{"compound": "face-centered cubic iridium", "method": "GFN1-xTB (tight binding)", "K_0 [GPa]": 212, "experiment": "bulk modulus = 355 GPa"}
{"compound": "Ni5CuSe6", "space_group": "R-3", "method": "MACE-MPA-0 (machine-learned potential)", "K_0 [GPa]": 105}
{"compound": "AgCuNiAl", "space_group": "F-43m", "method": "PBEsol", "K_0 [GPa]": 154}
{"compound": "Mn3PtNi8", "space_group": "P4/mmm", "method": "PET-OMat-S (machine-learned potential)", "K_0 [GPa]": 169}
{"compound": "Al3P2Sb", "space_group": "Imm2", "method": "PBE", "K_0 [GPa]": 69}
{"compound": "Cu2ScGaO4", "space_group": "P-3m1", "method": "SevenNet-l3i5 (machine-learned potential)", "K_0 [GPa]": 145}
{"compound": "Li2HgGeO4", "space_group": "C2221", "method": "SevenNet-0+D3(BJ) (machine-learned potential)", "K_0 [GPa]": 69}
{"compound": "RhCd2", "space_group": "P4/mmm", "method": "PBEsol", "K_0 [GPa]": 104}